DFT results

Crystal & Space group & System & Theory & V/N [Å^3/atom] & measured \\
\hline
CrP$_{2}$O$_{7}$ & C2 & - & r2SCAN+rVV10 & 10.7 & - \\
CsBi$_{2}$BS$_{5}$ & C2/m & non-spin-polarized & r2SCAN+rVV10 & 27.2 & - \\
ordered GdSb$_{0.5}$As$_{0.5}$ & R$\bar{3}$m & - & r2SCAN+rVV10 & 27.6 & - \\
LiAlO2 & I-42d & - & r2SCANh & 10.0 & LiAlO2 (P41212): volume = 10.43 Å³/atom (345 K, diffraction) \\
Pb$_{9}$C$_{36}$ClF$_{17}$ & P1 & - & r2SCAN+rVV10 & 12.7 & - \\
AcPtSb & P6$_{3}$mc & - & r2SCAN+rVV10 & 28.0 & - \\
P$_{4}$Se$_{3}$S$_{3}$Br$_{6}$ & R3 & - & r2SCAN+D4 & 33.1 & - \\
NiBi2 & C2/m & - & PBEsol & 23.1 & - \\
Li$_{3}$Si & Cm & - & PBE & 16.0 & - \\
Cu$_{3}$O$_{2}$(ClO$_{4}$)$_{2}$ & R$\bar{3}$m & - & r2SCAN+rVV10 & 13.1 & - \\
Cs$_{5}$AgAs$_{2}$ & R$\bar{3}$m & - & r2SCAN+rVV10 & 39.1 & - \\
LiHgReO$_{4}$ & F$\bar{4}$3m & - & r2SCAN & 21.6 & - \\